Calculated properties

* CdPb4Se5 [I4/mmm, tetragonal], -1% biaxial strain in the (110) plane: hybrid DFT (HSE06) average volume per atom 27.9 Å3/atom
* Cu3As2O8 [P-1], -2.25% uniaxial strain along [100]: DFT (PBEsol) (remark: not the ground state) average volume per atom 11.8 Å3/atom [observed: unstrained Cu3As2O8 (P21/c): volume = 11.85 Å³/atom (diffraction)]
* Cu6Si [R-3m, rhombohedral]: DFT (PBEsol) average volume per atom 11.5 Å3/atom
* Sn7S2Se2Te3 [R-3m]: DFT (PBEsol) average volume per atom 27.4 Å3/atom
* Ni5In2 [Cccm, orthorhombic]: hybrid DFT (HSE06) average volume per atom 13.3 Å3/atom
* Zn3As2 [R-3c, rhombohedral]: DFT (r2SCAN) average volume per atom 18.7 Å3/atom [observed: Zn3As2 (Pn-3m): volume = 19.61 Å³/atom (diffraction)]
* ScGaAl2O6 [P-3m1, trigonal]: DFT (PBEsol) average volume per atom 10.0 Å3/atom
* RuMnPt3Ni [P4mm, tetragonal], at 2 GPa: PET-OMat-S (machine-learned potential) average volume per atom 14.1 Å3/atom
* BeHg5S4Te2 [P3m1, trigonal]: DFT (r2SCAN) (remark: doubtful) average volume per atom 27.0 Å3/atom
* Zr2PdLi3Al2 [P3m1, trigonal]: HSEsol average volume per atom 16.4 Å3/atom
* RbAgF6 [R-3, rhombohedral]: hybrid DFT (HSE06) average volume per atom 16.8 Å3/atom
* NbGe2 [I4/mmm, tetragonal], +1.5% biaxial strain in the (001) plane: DFT (r2SCAN) average volume per atom 16.6 Å3/atom
* HgF [I4/mmm]: PET-OMat-S+D3(BJ) (machine-learned potential) average volume per atom 19.1 Å3/atom [observed: volume = 18.25 Å³/atom (diffraction)]
* LaPb2BiO6 [R-3, rhombohedral]: DFT (PBEsol) average volume per atom 16.4 Å3/atom
* Co2VGeSi2 [P4/mmm, tetragonal]: DFT (PBEsol) average volume per atom 11.7 Å3/atom
* 1T-TiTe2 [P-3m1], -1% biaxial strain in the (11-20) plane: r²SCAN+D3(BJ) average volume per atom 26.6 Å3/atom [observed: unstrained TiTe2 (P-3m1): volume = 26.76 Å³/atom (diffraction)]